{"compound": "AlCsTe₂", "space_group": "C2/c", "method": "PBEsol", "volume [Å³ per atom]": 39.6}
{"compound": "AuPt₃", "space_group": "Pmmm", "method": "SevenNet-0 (machine-learned potential)", "volume [Å³ per atom]": 16.2}
{"compound": "PdSn₂SrZn", "space_group": "P4/nmm", "method": "r2SCAN+D3(BJ)", "volume [Å³ per atom]": 23.2}
{"compound": "CrAu8Ag2", "space_group": "P-1", "method": "SevenNet-0 (machine-learned potential)", "remark": "not the ground state", "volume [Å³ per atom]": 17.9}
{"compound": "MgLaAu2Zn2", "space_group": "C2/m", "method": "vdW-DF3-opt1", "volume [Å³ per atom]": 20.0}
{"compound": "AlN₅Sc₂Y₂", "space_group": "C2/m", "method": "PET-OMAD-S (machine-learned potential)", "volume [Å³ per atom]": 11.9}
{"compound": "KI", "space_group": "Fm-3m", "measured": "volume = 44.09 Å³/atom (diffraction)", "method": "PET-OMAD-S (machine-learned potential)", "volume [Å³ per atom]": 43.0}
{"compound": "Al₄BaPbS₈", "space_group": "P422", "method": "PET-MAD-S 1.6 (machine-learned potential)", "volume [Å³ per atom]": 24.6}
{"compound": "Bi₂FeSc₃Ti₃", "space_group": "P6̄2m", "method": "PBEsol", "volume [Å³ per atom]": 20.1}
{"compound": "Cs₂PdSe₂", "space_group": "Immm", "method": "HSEsol", "volume [Å³ per atom]": 31.2}
{"compound": "PbZrO3", "space_group": "Amm2", "measured": "volume = 14.36 Å³/atom (diffraction)", "method": "SevenNet-l3i5 (machine-learned potential)", "volume [Å³ per atom]": 15.2}
{"compound": "PbSn₃", "space_group": "I4̄2d", "method": "r2SCAN", "volume [Å³ per atom]": 29.0}
{"compound": "A15 AuTa₃", "measured": "volume = 17.78 Å³/atom (diffraction)", "method": "PBEsol", "volume [Å³ per atom]": 17.3}
{"compound": "Cs2K2OsO4", "space_group": "C2/m", "method": "r2SCAN", "volume [Å³ per atom]": 22.1}
{"compound": "AgAuIn₂Te₄", "space_group": "Fmm2", "method": "PBEsol", "volume [Å³ per atom]": 32.8}
{"compound": "SrCaSb2O2Se3", "space_group": "Cm", "method": "PBEsol", "volume [Å³ per atom]": 22.3}